First-principles data

## Si4C3Ge in P63mc, -4.5% uniaxial strain along [0001]
HSE06 results
calculated band-gap energy: 0.28 eV

## ScInBN3 in P-3m1
r2SCAN results
average volume per atom: 12.8 A^3/atom

## Sc3Al2N5 in I4/mmm
BLYP results
calculated band-gap energy: 0.37 eV

## cubic FeSi in Fm-3m, #225
PBEsol results
remark: not the ground state
magnetic moment per atom: 0.56 μ_B/atom
measured: FeSi (phase not stated): saturation moment per atom = 0.1 μB (5 K, disordered alloy, per Fe atom, magnetisation measurements)

## C15 Laves phase Pd2Ba in Fd-3m, #227, (001) biaxial strain, ε = +1.6%
r2SCAN results
average volume per atom: 21.7 A^3/atom

## cubic AlAs, (001) biaxial strain, ε = -0.5%
GLLB-SC results
remark: doubtful
effective mass of electrons: 0.33 m_e
measured: unstrained AlAs (F-43m): electron mass = 0.71 m_e (density-of-states, X minimum)

## zinc-blende GaAs in F-43m, #216
vdW-DF-cx results
average volume per atom: 23.6 A^3/atom
measured: volume = 22.59 Å³/atom (diffraction)

## rhombohedral GaInAl2Se6 in R3, #146
LDA results
remark: doubtful: the gap is so narrow that the bands may be inverted
harmonic average of the effective mass of holes over crystal directions: 0.470 m_e

## Hf2ZrTaO8 in Pmm2, +1% biaxial strain in the (001) plane, other dimensions held
revTPSS results
remark: doubtful
D(E) averaged from about 0.4 eV below to about 0.4 eV above EF: 0.282 states/eV per atom

## tetragonal HfO2
GW (G0W0 from LDA) results
calculated band-gap energy: 6.48 eV
measured: HfO2 (amorphous): band gap = 5.7 eV (electron energy loss spectroscopy)

## LiNbO3 in R3, R3 order with 43% unlike pairs
SevenNet-0 (machine-learned potential) results
formation energy per atom: -2.39 eV/atom
measured: LiNbO3 (hexagonal, R3c): formation enthalpy = -1365.2 kJ/mol (298 K)

## W in Im-3m
revPBE results
average volume per atom: 16.3 A^3/atom
measured: volume = 15.85 Å³/atom (298 K, diffraction)

## rhombohedral LaKTe2 in R-3m, #166, under uniaxial strain of +3% in the [1-100] direction
PBE results
E(ε) − E(0): 4.070 meV atom⁻¹
applied uniaxial stress (σ > 0 for tension): 1.122 GPa

## monoclinic SnCd3Pt3Sb in Pm, #6
PBE results
unit-cell parameter a: 6.681 Å
b-axis lattice constant: 3.789 Å
lattice parameter c: 6.762 Å
mass per unit volume: 11.30 g/cm^3
average nearest-neighbour interatomic distance: 2.727 Å
conventional-cell β: 92.84 degrees

## trigonal Al3P2Sb in P3m1, #156
PBEsol results
average volume per atom: 23.2 A^3/atom

## β-WB in Cmcm, #63
r²SCAN+rVV10 results
D(E) averaged from about 0.2 eV below to about 0.2 eV above EF: 0.373 states/eV per atom
average Fermi velocity: 7.033 10⁵ m/s

## orthorhombic NbLa3O7 in Cmcm, #63, under uniaxial strain of -1.2% in the [100] direction
HSE06@PBE results
calculated minimum direct energy gap: 4.872 eV

## orthorhombic Al5Ta3 in Pmmm, #47
r2SCAN results
average volume per atom: 16.1 A^3/atom

## orthorhombic Au2Rb2I3Cl3 in Fmm2, #42
BLYP+D3 results
average volume per atom: 38.0 A^3/atom

## trigonal SiSSe in P3m1, #156
LDA results
formation energy per atom: -0.54 eV/atom

## orthorhombic MoNb7N8 in Pmm2, #25
r2SCAN results
D(E) averaged from about 0.4 eV below to about 0.4 eV above EF: 0.180 states/eV per atom

## NiPt in R-3m, +1% biaxial strain in the (0001) plane
PBE results
perpendicular strain ε⊥ along the (0001) normal: -0.752 %

## rock-salt VO in Fm-3m
PBEsol results
average volume per atom: 8.8 A^3/atom
measured: volume = 8.74 Å³/atom (diffraction)

## rhombohedral Nb3Zr2N5 in R-3m, #166, under an applied pressure of 1.5 GPa
LDA results
remark: doubtful
D(E) averaged from about 0.2 eV below to about 0.2 eV above EF: 0.457 states/eV per atom

## orthorhombic Ag2AuPd in Pmm2, #25
PBEsol results
frequency of the lowest Γ-point optical mode (negative values denote imaginary frequencies): 67.18 cm-1

## orthorhombic CuYOS in Pmm2, #25, under an applied pressure of 20 GPa
PBEsol results
remark: doubtful
minimum first-shell coordination distance d_min of Cu: 1.996 Å

## hexagonal MoW5N6 in P-6m2, #187, under an applied pressure of 5 GPa
PET-OMAD-S (machine-learned potential) results
average volume per atom: 9.9 A^3/atom

## WCrSn2Te6, freestanding sheet
PBE results
D(E) averaged from about 0.2 eV below to about 0.2 eV above EF: 0.752 states/eV per atom
spin polarisation near the Fermi level: -13.31 %
largest local spin magnetic moment μ_spin: 2.744 Bohr magnetons

## zinc-blende AlSb
PBEsol results
average volume per atom: 29.2 A^3/atom
measured: volume = 28.86 Å³/atom (diffraction)

## rhombohedral AlScO3 in R32, #155
PBE results
effective mass of electrons: 1.85 m_e

## monoclinic ordered Si0.25Ge0.75O2 in C2, #5, (010) biaxial strain, ε = -1.6%
PBE results
harmonic average of the effective mass of holes over crystal directions: 2.849 m_e
E(ε) − E(0): 1.413 meV atom⁻¹
mean in-plane stress σ∥ (positive = tensile): -0.749 GPa

## tetragonal Bi2Co2TiZr in P-4m2, #115
r²SCAN+rVV10 results
formation energy per atom: -0.36 eV/atom